{"compound": "CrHgS4Sr2", "space_group": "P4/mmm, no. 123", "system": "strained +4.5% in shear between [001] and [100]", "method": "DFT-PBE", "calculated energy gap [eV]": 0.60}
{"compound": "CoSi", "space_group": "F-43m", "method": "rSCAN", "average DOS within approximately ±0.2 eV of the Fermi level [states/eV per atom]": 0.446, "mean Fermi speed [10⁵ m/s]": 6.389}
{"compound": "CaClF", "space_group": "P4/nmm, no. 129", "method": "DFT (LDA)", "cell parameter a [Å]": 3.780, "length of lattice vector c [Å]": 6.631, "mass per unit volume [g/cm^3]": 3.313, "⟨d_NN⟩ [Å]": 2.490, "minimum first-shell distance around F [Å]": 2.296, "longest F–neighbour distance in the first coordination sphere [Å]": 2.296, "experiment": "a = 3.89, c = 6.81 Å (X-ray diffraction)"}
{"compound": "HfO6Pb2Sn", "space_group": "I4/m, no. 87", "method": "DFT-PBE", "mass per unit volume [g/cm^3]": 9.551, "⟨d_NN⟩ [Å]": 2.202, "cell parameter a [Å]": 5.803, "length of lattice vector c [Å]": 8.340, "average distance from the Sn site to its 6 nearest neighbors [Å]": 2.088}
{"compound": "BaO6PbTi2", "space_group": "P4mm, no. 99", "method": "DFT-PBEsol", "lowest q = 0 optical phonon frequency ν_opt (minus sign if imaginary) [1/cm]": 42.12, "average high-frequency dielectric constant": 6.706, "n_∞ (orientational average)": 2.590, "birefringence Δn (n_e − n_o)": -0.142}
{"compound": "Cs2S5Si3Sr8", "space_group": "Fmm2, no. 42", "method": "DFT-PBE", "E_f [eV atom⁻¹]": -0.95}
{"compound": "Fe3S8Ta3", "space_group": "R-3m, no. 166", "system": "using the Ru3Fe3S8 cell parameters", "method": "DFT-PBE", "remark": "doubtful", "⟨d_NN⟩ [Å]": 2.200, "average distance from the Ta site to its 6 nearest neighbors [Å]": 2.445}
{"compound": "AlN (aluminum nitride)", "space_group": "P63/mmc, no. 194", "method": "DFT (LDA)", "cell volume per atom [Å^3/atom]": 14.9, "experiment": "AlN (P63mc): volume 10.43 Å³/atom (diffraction)"}
{"compound": "CdBr2", "system": "sheet, -0.75% biaxial strain in its plane", "method": "DFT-PBEsol", "remark": "without LO-TO splitting", "highest-frequency Γ mode without LO–TO splitting [1/cm]": 182}
{"compound": "CdSiP2 (cadmium silicon phosphide)", "space_group": "R3m, no. 160", "method": "PET-MAD-S 1.6 (machine-learned potential)", "cell volume per atom [Å^3/atom]": 22.0}
{"compound": "Co3Ru", "space_group": "R-3m, no. 166", "method": "rSCAN", "average DOS within approximately ±0.2 eV of the Fermi level [states/eV per atom]": 0.958, "mean Fermi speed [10⁵ m/s]": 3.680, "spin polarisation near the Fermi level [%]": -30.57, "highest spin moment of any atom [μ_B]": 1.913}
{"compound": "Cl3PY2", "space_group": "P4/mmm, no. 123", "system": "ε_biax = -0.75% in the (100) plane", "method": "DFT-PBEsol", "strain energy per atom [meV atom⁻¹]": 1.750, "mean biaxial stress (tension positive) [GPa]": -1.333}